DFT results

formula & symmetry & system & experimental value & theory & remark & theoretical Eg [eV] \\
\hline
WSTe & P-6m2 & on the lattice of ReSTe & - & DFT (PBE) & doubtful: the gap is so narrow that the bands may be crossed or inverted & 0.09 \\
ScGa2AlO6 & R3 & - & - & DFT (PBEsol) & - & 4.09 \\
orthorhombic tridymite (SiO2) & C222_1 & under uniaxial strain of +4.5% in the [010] direction, other dimensions fixed & unstrained SiO2 (hexagonal, P3121): band gap = 8.9 eV (direct) & DFT (PBEsol) & - & 5.50 \\
TiO2 & P4_2/nmc & under 8 GPa & TiO2 (anatase, I41/amd) at ambient pressure: band gap = 3.2 eV & BLYP & - & 2.39 \\
Mg2CdZnSe4 & Pm & - & - & r²SCAN+D3(BJ) & - & 2.20 \\
ordered Si0.5Ge0.5 & Cc & - & Si0.5Ge0.5 (alloy, amorphous): optical gap = 1.43 eV (film, hydrogenated a-Si,Ge:H, about 50 at.% Ge, magnetron sputtered, Tauc plot) & DFT (PBE) & - & 0.52 \\
MgGeO3 & Cm & - & MgGeO3 (Pbca): optical gap = 5.68 eV (polycrystal, 295 K, diffuse reflectance) & HSE06@PBE & - & 1.73 \\
scheelite-type RbO4I & - & - & - & HSE06@PBE & - & 4.57 \\
ordered Hf0.5Zr0.5O2 & P-4m2 & (001) biaxial strain, ε∥ = +1.5%, ε⊥ = 0 & - & DFT (PBE) & - & 4.11 \\
CaSrSn2O6 & P4/mmm & - & - & DFT (PBEsol) & - & 1.48 \\
Ca2HfSnO6 & C2/m & at the lattice parameters of Sr2HfSnO6 & - & DFT-LDA & - & 3.78 \\
B3 MgO & - & - & MgO (rock-salt, Fm-3m): band gap = 7.8 eV (approximate) & HSE03 & - & 4.96 \\
ZrSi3C2Ge2 & R3m & under 16 GPa & - & DFT (PBEsol) & - & 0.00 \\
Pb2SnTiO6 & Fm-3m & - & - & GW (G0W0@PBE) & - & 3.91 \\
ordered AlSe0.5S0.5 & - & sheet, under an in-plane biaxial strain of +1.5% & - & HSE06 hybrid DFT & - & 2.74 \\
ferroelectric LiNbO3 & - & - & band gap = 4.0 eV (trigonal) & PBE0@PBE & - & 6.15 \\